Task: estimate the HSE12s result for a (110)-cut slab of MoMnAs (slab thickness of about 8 Å, indexed in the ordered cell, Mn atoms nearest the surface replaced with Fe) (remark: doubtful: this k-mesh is coarse for a metal).
Answer: work function 4.36 eV

Q: What does HSE give for a (11-20)-oriented Si5C3 surface (#156) (d_slab = 7.9 Å)?
A: The theoretical bandgap energy is 0.00 eV.

Task: estimate the HSE result for Ti6Rh7Al16 (#225).
Answer: DOS within ~0.4 eV of E_F 0.413 states/eV per atom

Task: estimate the r²SCAN result for rubidium replacing francium (Rb_Fr) in FrScSe2 (#194) (on 1 of 8 sublattice sites).
Answer: lattice constant a 4.059 Å, cell length c 16.71 Å, average nearest-neighbor distance at the 6-coordinate dopant site 3.543 Å and atomic volume change ΔΩ/Ω_0 -0.918 %

Q: What does EAM (force field) give for Ti4FeNi (Cmmm) (remark: without LO-TO splitting)?
A: The highest Γ-point phonon frequency is 304 1/cm.

Q: What does r²SCAN give for a (001)-oriented ScGa2AlO6 surface (#15) (d_slab = 10.3 Å)?
A: The ionization potential is 6.78 eV.

Task: estimate the r²SCAN+rVV10 result for a (0001)-oriented Cu2Ni3Ge2 surface (#166) (d_slab = 12.3 Å).
Answer: DOS within ~0.2 eV of E_F 0.402 states/eV per atom

Q: What does r²SCAN give for Sr6Au9Ag3Al11Cd (#3)?
A: The DOS within ~0.4 eV of E_F is 0.445 states/eV per atom.

Q: What does DFT-LDA give for a neutral vacancy on the vanadium sublattice (v_V) in a sheet of HfVS2Se2 (supercell size: 36 atoms)?
A: The DOS within ~0.4 eV of E_F is 0.447 states/eV per atom, the DOS spin polarization near E_F is 21.52 %, the net spin magnetization integrated over the cell is 2.624 μB and the maximum spin magnetic moment on a single atom is 1.105 μB.

Q: What does r²SCAN+SOC give for Bi substituting for Sb (4-fold site) in Sr2Pd4PSb3 (P-4m2) (1 in 12)?
A: The DOS within ~0.4 eV of E_F is 0.460 states/eV per atom.

Task: estimate the HSE result for a (110)-oriented ScHfRuCo surface (#216) (d_slab = 8.9 Å).
Answer: work function 4.17 eV

Task: estimate the r²SCAN result for the (001) surface of Ba2In2O5 (C2/m) (11.9 Å film).
Answer: surface energy 1.06 J m-2

Q: What does HSE give for the (001) surface of RhAs2 (P21/c) (8.4 Å film)?
A: The work function is 4.99 eV.

Q: What does r²SCAN+D4 give for a neutral Al-on-Ag antisite (site 4 of 4) in Ag2Al (Cm) (36-atom cell)?
A: The DOS within ~0.4 eV of E_F is 0.259 states/eV per atom.

Task: estimate the r²SCAN result for ordered ScGa2Al0.5In0.5O6 (#5).
Answer: volume 11.5 Å^3/atom

Q: What does MGGAC give for Cd5HgSe4Te2 (P3m1)?
A: The theoretical maximum gap around the Fermi energy is 0.868 eV and the theoretical HOMO-LUMO gap is 0.868 eV.

Q: What does optB88-vdW give for a (001)-oriented GaAl2PAs2 surface (#71) (d_slab = 5.7 Å) (remark: doubtful: it includes the strain energy of another functional's geometry)?
A: The surface energy is 0.93 J m-2.

Task: estimate the r²SCAN+D3(BJ) result for a neutral S-on-Cu antisite in Sr2Cu2SSeF2 (P4mm) (32-atom cell).
Answer: net spin magnetization integrated over the cell 1 μB and maximum spin magnetic moment on a single atom 0.145 μB

Task: estimate the PET-OMAD-S (machine-learned potential) result for a neutral vacancy on the iridium sublattice (V_Ir) in Zr4IrGa (#97) (24-site supercell, all Δμ = 0 relative to the elemental phases).
Answer: defect formation enthalpy ΔH_f 2.45 eV

Task: estimate the PBEsol+DMFT result for MgTiNi2Bi2 (#122).
Answer: maximum dynamically screened moment of a d shell in the paramagnetic state 0.064 μB and maximum instantaneous local moment of a d shell 1.653 μB

Q: What does DSH give for bismuth replacing germanium (Bi_Ge) in thortveitite-type scandium pyrogermanate (on 1 of 6 sublattice sites)?
A: The theoretical HOMO-LUMO gap is 3.353 eV, the net spin magnetization integrated over the cell is 1 μB and the maximum spin magnetic moment on a single atom is 0.285 μB.

Task: estimate the GGA-PBEsol result for Sc6Zr3SO2 (#12).
Answer: longitudinal wave velocity of the polycrystalline aggregate 5.435 km/s, polycrystalline transverse sound velocity 2.722 km/s and Debye temperature from elastic wave velocities 344.6 K

Task: estimate the HSE result for thallium monotelluride (#15) (remark: doubtful).
Answer: DOS within ~0.4 eV of E_F 0.259 states/eV per atom

Q: What does r²SCAN+SOC give for Sr4AuZn3 (#25)?
A: The DOS within ~0.4 eV of E_F is 0.739 states/eV per atom.

Task: estimate the HSE result for antimony replacing silicon (Sb_Si) (site 3 of 3) in ordered Sn0.1875Si0.3125Ge0.5 (#82) (on 1 of 10 sublattice sites).
Answer: theoretical maximum gap around the Fermi energy 0.544 eV and theoretical HOMO-LUMO gap 0.000 eV

Q: What does r²SCAN+rVV10 give for beryllium replacing magnesium (Be_Mg) in post-perovskite magnesium metagermanate (#63) (on 1 of 6 sublattice sites)?
A: The theoretical maximum gap around the Fermi energy is 3.557 eV and the theoretical HOMO-LUMO gap is 3.557 eV.
In experiments on undoped MgGeO3 (Pbca), the optical gap is 5.68 eV (polycrystal, 295 K, diffuse reflectance).

Task: estimate the r²SCAN result for lithium replacing zinc (Li_Zn) (site 1 of 3) in MgLa2Zn4Si3 (#21) (on 1 of 12 sublattice sites).
Answer: lattice constant a 5.996 Å, b-axis lattice constant 6.004 Å, cell length c 10.69 Å, average nearest-neighbor distance at the 4-coordinate dopant site 2.564 Å and atomic volume change ΔΩ/Ω_0 0.141 %

Task: estimate the GGA-PBEsol result for yttrium replacing lanthanum (Y_La) (15-fold site) in La3AlO (#63) (on 1 of 18 sublattice sites).
Answer: DOS within ~0.4 eV of E_F 0.846 states/eV per atom

Q: What does r²SCAN give for ordered Hf0.5Zr0.5Pt6Ag (#139) (remark: doubtful: it includes the strain energy of another functional's geometry)?
A: The formation enthalpy is -0.58 eV atom⁻¹.

Q: What does r²SCAN give for a neutral vacancy on the palladium sublattice (V_Pd) in LaIrPdGa2 (#129) (supercell size: 30 atoms)?
A: The DOS within ~0.4 eV of E_F is 0.649 states/eV per atom.

Task: estimate the r²SCAN result for ordered Ba0.5Sr1.5NiO4 (#38) (remark: doubtful: it includes the strain energy of another functional's geometry).
Answer: formation enthalpy -2.18 eV atom⁻¹

Task: estimate the GGA-PBEsol result for a (10-10) film of CoAuSn4 (about 8 Å thick ({211} on the underlying cubic axes), with Sb for the outermost Sn).
Answer: average distance from each atom to its closest neighbor 2.608 Å, geometric thickness (center to center of the outermost atoms) 6.601 Å and distance from a substituted site to the nearest host atom in the film 2.576 Å